Calculated properties

## BaTiTeO6 [Pmc21]
r²SCAN+rVV10 results
formation energy per atom: -2.5 eV atom⁻¹

## GeBrCl2 [C2/c, No. 15]
r²SCAN+rVV10 results
Drude plasma frequency for E ∥ a: 1.89 eV
plasma energy along the b direction: 2.18 eV
ωp (E ∥ c): 2.43 eV
largest plasma energy ħω_p along any direction: 2.44 eV

## Ir3In3Ge4 [Im-3m]
r²SCAN, for the best-conducting or the mean polarisation results
remark: above a zero of ε1 at 0.52 eV that is too damped to count
energy ħω_pl of the lowest plasma resonance (highest-conductivity or mean polarisation): 16.93 eV

## CaDy3CrMn3B16 [Pm, No. 6]
r²SCAN+DMFT at 600 K with a fixed double counting, paramagnetic, with an assumed rate for phonons results
ρ(T = 600 K) calculated within DMFT: 341 uOhm cm

## LiCu2O3 [C2/m]
r2SCAN meta-GGA results
net magnetic moment μ: 0.0 Bohr magnetons per atom

## ScS [P6_3/mmc, No. 194]
r²SCAN+rVV10 results
formation energy per atom: -2.1 eV atom⁻¹
measured: ScS (Fm-3m): formation enthalpy -413 kJ/mol (powder, 298 K, mass-loss Knudsen effusion)

## Ta4SiAs3 [Pmm2, No. 25]
r²SCAN+rVV10 results
ρ_calc: 11.87 g/cm^3
formation energy with respect to competing phases: 115 meV per atom
atomization energy per atom: 6.42 eV atom⁻¹
total DOS at the Fermi energy: 0.41 per eV per atom

## Zr4N3 [P4/mmm, No. 123]
DFT (PBEsol) results
cell volume per atom: 13 Å3/atom

## ZrTiNb2O6N2 [P-1, No. 2]
r2SCAN meta-GGA results
shear elastic modulus: 94 GPa
Young's modulus (Y): 247 GPa

## Be4SbO7 [F-43m]
r2SCAN meta-GGA results
net magnetic moment μ: 0.1 Bohr magnetons per atom

## MgRhPdSb [P4/nmm]
r2SCAN meta-GGA results
ρ_calc: 8.97 g/cm^3
atomization energy per atom: 3.99 eV atom⁻¹
total DOS at the Fermi energy: 0.36 per eV per atom

## CeFeCo3Cu [P-6m2]
r2SCAN meta-GGA results
formation energy per atom: 0.0 eV atom⁻¹

## CaZrSe2 [R-3m, No. 166]
r2SCAN meta-GGA results
incompressibility: 79 GPa

## Ga4Se3 [Pnnm, No. 58]
vdW-DF-cx results
ρ_calc: 5.50 g/cm^3
formation energy with respect to competing phases: 44 meV per atom

## (110)-oriented Lu2Ge2O7 surface [C2/m, No. 12]
r2SCAN meta-GGA results
ionization potential (IP): 7.1 eV

## CsKSb [R-3m]
r2SCAN meta-GGA results
cell volume per atom: 46 Å3/atom

## (111)-oriented Ni4SiB surface [P4/nbm, No. 125], spin-restricted
r2SCAN meta-GGA results
E_surf: 2.1 J/m2

## (211)-oriented FeB-type HfB surface [Pnma, No. 62]
r2SCAN meta-GGA results
E_surf: 2.7 J/m2

## MnNiAl4 [P1, No. 1]
r2SCAN meta-GGA results
ρ_calc: 4.54 g/cm^3
atomization energy per atom: 4.00 eV atom⁻¹
total DOS at the Fermi energy: 0.259 per eV per atom

## (100)-oriented K2PdP2 surface [Cmcm, No. 63]
r²SCAN+rVV10 results
E_surf: 0.6 J/m2

## ThVO3 [Pnma]
r²SCAN+U results
remark: without LO-TO splitting
top zone-centre optical mode: 568 cm^-1

## Rb2CdSiTe4 [C2, No. 5]
DD-r²SCANH with spin-orbit coupling results
computed band gap: 2.7 eV

## ZnAl3SiN5 [P222_1, No. 17]
r2SCAN meta-GGA results
cell volume per atom: 10 Å3/atom

## Ba2Hf2Ge3O12 [P2_12_12_1, No. 19], temperature: 300
r2SCAN meta-GGA results
largest principal value of the lattice thermal conductivity tensor at 300 K calculated with the r²SCAN functional: 0.98 W/m·K
isotropic average of the lattice thermal conductivity tensor at 300 K without isotopic disorder (phonon Boltzmann equation, r2SCAN meta-GGA): 0.98 W/m·K
fractional four-phonon contribution to the inverse lifetime of heat-carrying phonons at 300 K from Boltzmann transport theory at the r2SCAN level: 11.8 %
cutoff MFP giving half of the total lattice thermal conductivity at 300 K by the BTE with the r2SCAN meta-GGA: 15.7 nm
κ_lat along the a axis at 300 K from the phonon Boltzmann equation in r2SCAN: 0.96 W/m·K
b-axis lattice thermal conductivity at 300 K from the Boltzmann transport equation with r2SCAN: 0.98 W/m·K

## Mg3CdTe4 [Pmn2_1, No. 31]
HSE06 hybrid DFT results
net magnetic moment μ: 0.0 Bohr magnetons per atom

## YBi7Ti6O24 [P1, No. 1]
r2SCAN meta-GGA results
ρ_calc: 7.58 g/cm^3
formation energy with respect to competing phases: 1 meV per atom
atomization energy per atom: 5.53 eV atom⁻¹

## V3GaB8 [P-6m2, No. 187]
DFT (PBEsol) results
ρ_calc: 5.08 g/cm^3
formation energy with respect to competing phases: 74 meV per atom
total DOS at the Fermi energy: 0.34 per eV per atom

## LiPo4Te3 [Pbam, No. 55], wavelength: 633, thickness: 10
r²SCAN, from the optical spectrum results
intraband plasma energy ħω_p: 6.42 eV

## Co3Se4 [C2/m]
r²SCAN+rVV10, from the Fermi surface results
average plasma frequency: 0.84 eV

## (02-21)-oriented paraelectric LiNbO3 surface [R-3c, No. 167]
r2SCAN meta-GGA results
remark: perhaps lowered by a distortion
E_surf: 1.0 J/m2

## NaSrVSiO6 [F-43m, No. 216]
r2SCAN meta-GGA results
incompressibility: 215 GPa

## trirutile FeTa2O6
HSE06, on the structure from r²SCAN+U results
ε_inf: 4.86